Simulation summary

According to rVV10, Pt2 Se4 Te2 Ti1 (P$\bar{3}$m1, no. 164) (under uniaxial strain of -2% in the [11$\bar{2}$0] direction) (remark: without LO-TO splitting) has a highest-frequency Γ mode without LO–TO splitting of 254 cm^-1.
According to r2SCAN meta-GGA, Ca1 Si2 (P4$_3$32, no. 212) has an average volume per atom of 21.4 Å³/atom. Experiment gives Ca1 Si2 (P-3m1) a volume of 22.25 Å³/atom (diffraction).